Compound & Symmetry & System & Theory & Remark & Result & experiment \\
\hline
cubic ordered K$_{0.25}$Na$_{0.75}$H & Pm$\bar{3}$m & - & PBEsol+D3 & - & bulk modulus 19 GPa & - \\
MgSn$_{3}$O$_{4}$ & - & two-dimensional crystal & r2SCAN & - & hole mass (harmonic mean over directions) 8.927 m_e & - \\
orthorhombic RuSc$_{3}$C$_{4}$(100) & Immm & film 8.2 angstroms in thickness & r2SCAN+D3(BJ)-ATM & - & work function 3.64 eV & - \\
orthorhombic NbTiO$_{4}$(100) & Cmmm & film 6.6 angstroms in thickness & r2SCAN & - & density of states within about 0.2 eV of the Fermi level 0.406 states/eV per atom & - \\
TiPtSe2Te2 & Pm & sheet, 1 layer & LDA & - & density of states within about 0.2 eV of the Fermi level 0.324 states/eV per atom & - \\
monoclinic In$_{2}$Sc$_{2}$Y$_{4}$SN$_{7}$ & Cm & closely spaced impurity pair & AM05 & doubtful: it includes the strain energy of another functional's geometry & interaction energy of the pair (negative for attraction) -0.550 eV & - \\
trigonal Al$_{6}$SbP$_{2}$As$_{3}$ & P31m & - & HSE06@PBE & - & theoretical smallest direct gap 2.455 eV & - \\
monoclinic SrSO$_{3}$ & P2$_{1}$/m & - & HSE06@PBE & - & theoretical smallest direct gap 5.901 eV & - \\
orthorhombic AlCd$_{2}$AgTe$_{4}$ & Pmm2 & - & r2SCAN+rVV10 & doubtful: the average over energy may be far from the value at the Fermi level itself, and can even change the other way & density of states within about 0.4 eV of the Fermi level 0.022 states/eV per atom & - \\
Heusler GaMnCo$_{2}$ & - & - & PBE & - & magnetic moment 1.04 μB per atom & saturation moment per atom 1.01 μB (cubic Heusler) \\
lanarkite (Pb$_{2}$SO$_{5}$) & - & In$_{Pb}$ (5-fold site), In doping level: 25% & LDA & - & net spin moment of the cell 0.919 μB; largest spin moment on one atom 0.262 μB & - \\
Heusler FeCo2Ge & Fm-3m & - & PBEsol & - & lattice constant a 5.666 Å; density 8.998 g/cm³; mean distance to the nearest neighbour 2.453 Å; shortest distance between two atoms 2.453 Å & a = 5.751 Å (polycrystal, XRD) \\
β-Li$_{3}$N & P6$_{3}$/mmc & Li$_{N}^{0}$, 24-atom supercell, Li-rich conditions & PBEsol & - & formation energy 5.10 eV & - \\
cubic Ga$_{4}$P$_{3}$N & P$\bar{4}$3m & - & PBE & doubtful & density of states within about 0.4 eV of the Fermi level 0.033 states/eV per atom & - \\
tetragonal ordered Hf$_{0.5}$Ti$_{0.5}$O$_{2}$(100) & I$\bar{4}$m2 & film 3.9 angstroms in thickness & PBE & - & mean distance to the nearest neighbour 1.904 Å; distance between the film's outermost nuclei 3.262 Å; shortest distance between two atoms 1.790 Å & - \\
H2CdGeO4 & Pm & neutral H vacancy (site 2 of 2), 32-atom cell & PBEsol & - & mean outward shift of the defect site's first shell of neighbours 0.109 Å; largest shift of a host atom 0.196 Å & - \\